Simulation summary

Task: estimate the DFT (PBEsol) result for tetragonal IrCoNiSi₆ (No. 107).
Answer: volume 13.5 Å³ per atom

Q: What does optB86b-vdW give for trigonal SrTi₂Si₂ (No. 164)?
A: The magnetic moment is 0.33 μB per atom.

Q: What does DFT (PBEsol) give for a sheet of GeBi2Te4 (remark: doubtful)?
A: The electron affinity is 4.36 eV.

Q: What does DFT (PBEsol) give for tetragonal Li₂ZnO₄ (No. 141)?
A: The calculated band gap is 0.00 eV.

Task: estimate the r2SCAN meta-GGA result for tetragonal Al₅Sb₄As (No. 82) (remark: without LO-TO splitting).
Answer: highest zone-center phonon 328 cm⁻¹

Task: estimate the DFT (PBE) result for SrCaRu2O6 (I-42m) (+1.5% biaxial strain in the (100) plane).
Answer: density of states within about 0.2 eV of the Fermi level 0.419 states/eV per atom, spin polarisation near the Fermi level -52.94 %, largest spin moment on one atom 1.374 μB, energy relative to the unstrained cell 4.118 meV/atom and mean in-plane stress, positive in tension 3.874 GPa

Q: What does revTPSS give for monoclinic TaNi₃GeSi₃ (No. 6) ((001) plane strained biaxially by +1.5%)?
A: The volume is 13.2 Å³ per atom.

Q: What does GLLB-SC give for In2AlP3 (P3m1) (+0.8% uniaxial strain along [0001])?
A: The calculated smallest direct gap is 2.022 eV.

Task: estimate the DFT (PBE) result for tetragonal ZrHfO₄ (No. 115).
Answer: calculated smallest direct gap 4.368 eV

Task: estimate the r2SCAN meta-GGA result for orthorhombic HfTaN (No. 31) (Pmn21 ordered phase, 42% dissimilar pairs).
Answer: density 14.61 g/cm³, mean distance to the nearest neighbour 2.174 Å, lattice constant a 3.073 Å, lattice constant b 9.951 Å and lattice constant c 5.552 Å

Q: What does DFT (PBEsol) give for AlGaPAs (Pmc21) (at 0.5 GPa)?
A: The lowest optical phonon at the zone centre (negative if imaginary) is 67.78 cm⁻¹.

Task: estimate the DFT (PBEsol) result for tetragonal Ba₃ZrTi₂O₉ (No. 99) ((001) plane strained biaxially by -2%).
Answer: volume 13.1 Å³ per atom

Q: What does LAK give for CoNiAu2Sn4 (P2/m) (+2% biaxial strain in the (100) plane)?
A: The density of states within about 0.2 eV of the Fermi level is 0.450 states/eV per atom.

Q: What does PBE0@PBE give for hexagonal W₃MoS₈ (No. 187) (-4.5% (0001) biaxial strain, out-of-plane dimension fixed)?
A: The calculated band gap is 1.96 eV.
When Mo0.25W0.75S2 (alloy, P63/mmc) is measured, the band gap is 2.27 eV (1 layer, 300 K, scanning tunnelling spectroscopy).

Q: What does WC give for trigonal Zn₃S₂Se (No. 156)?
A: The calculated band gap is 1.69 eV.

Q: What does DFT (PBEsol) give for quartz-type GeO₂?
A: The static dielectric constant is 6.4.
Experiment gives GeO2 (P42/mnm) a static permittivity of 14.5 (single crystal, in the basal plane, infrared reflectance).

Task: estimate the DFT (PBEsol) result for orthorhombic NbO₂ (No. 60) (lattice parameters set to TiO₂ values).
Answer: mean distance to the nearest neighbour 1.942 Å and mean distance from the Nb site to its 6 nearest neighbours 1.982 Å

Task: estimate the DFT (PBEsol) result for β-Si₃N₄ (No. 176) ((112̄0) plane strained biaxially by +1.5%).
Answer: lattice constant c 2.955 Å, density 3.118 g/cm³, mean distance to the nearest neighbour 1.744 Å, shortest distance from Si to its first shell of neighbours 1.738 Å, longest distance from Si to its first shell of neighbours 1.761 Å and strain normal to the (11-20) plane -1.111 %
Experimentally, unstrained Si3N4 (β (hP14), P63/m) has a = 7.608, c = 2.911 Å. Experimentally, unstrained Si3N4 (β, P63/m) has a density of 3.2 g/cm³ (whisker).

Q: What does SevenNet-l3i5 (machine-learned potential) give for Co3NiSi8 (Cmmm)?
A: The formation energy is -0.48 eV per atom.

Task: estimate the GLLB-SC result for Zn6S3SeTe2 (Pmm2).
Answer: calculated smallest direct gap 2.100 eV

Q: What does DFT (PBE) give for monoclinic Ca₄AsNbS₈ (No. 12)?
A: The shear modulus (Hill average) is 24.12 GPa and the Young's modulus (Hill average) is 62.73 GPa.

Task: estimate the r2SCAN meta-GGA result for Cs2NaScF6 (Fm-3m).
Answer: calculated band gap 7.62 eV

Task: estimate the r2SCAN meta-GGA result for cubic SiSn (No. 216) (remark: doubtful: it includes the strain energy of another functional's geometry).
Answer: energy relative to the R-3m structure -106.9 meV/atom

Q: What does WC give for zeta phase FeZn₁₃?
A: The density of states within about 0.4 eV of the Fermi level is 0.297 states/eV per atom.